Computed values

According to HISS, cadmium cyanamide [I$\bar{4}$m2] has a calculated smallest direct gap of 4.981 eV.

At the r2SCAN+D3(BJ) level, HfSnS4 [P3m1] shows a calculated smallest direct gap of 2.134 eV.

At the B3PW91 level, As$_{2}$SnSe$_{5}$ [P1] shows a calculated smallest direct gap of 2.235 eV.

At the MN12-L level, MgLiVO$_{4}$ [Cmcm] (under an applied pressure of 5 GPa) shows a calculated smallest direct gap of 4.259 eV. In experiments on MgLiVO4 (Cmcm) at ambient pressure, the band gap is 3.43 eV (powder, UV-Vis diffuse reflectance).

According to HSEsol, Au2ZnSiO4 [I-4] (on the lattice of Ag2ZnSiO4) (remark: doubtful) has a calculated smallest direct gap of 0.731 eV.

At the HSE06 hybrid DFT level, ordered Sc$_{0.75}$Ga$_{0.25}$N [Pmmm] ((010)-plane biaxial strain: +1.6%) shows a calculated smallest direct gap of 1.591 eV.

At the DD-RSH-CAM level, Ba$_{2}$MgTeO$_{6}$ [Fm$\bar{3}$m] shows a calculated smallest direct gap of 5.560 eV.

According to MVS, GaAl3N4 [P-43m] (at 20 GPa) has a calculated smallest direct gap of 4.124 eV. Measurements on Al0.75Ga0.25N (alloy, wurtzite, P63mc) find a band gap of 5.25 eV (film, 300 K, deep-UV photoluminescence).